r2SCAN run on InGaPAs (space group P3m1), +0.8% biaxial strain in the (10-10) plane (remark: without LO-TO splitting) finished: highest Γ-point phonon frequency = 356 cm^-1
r2SCAN run on 4H-SiC (space group P63mc), -0.5% biaxial strain in the (11-20) plane (remark: without LO-TO splitting) finished: highest Γ-point phonon frequency = 939 cm^-1 [lab value: unstrained SiC (3-layer polytype, F-43m): highest zone-centre phonon = 795 cm⁻¹ (Raman)]
r2SCAN run on monoclinic NaAuBaTeSe (space group P2, no. 3), -0.8% [010] uniaxial strain (remark: without LO-TO splitting) finished: highest Γ-point phonon frequency = 223 cm^-1
PBEsol run on hexagonal Ti4AlC2S (space group P-6m2, no. 187) (remark: without LO-TO splitting) finished: highest Γ-point phonon frequency = 648 cm^-1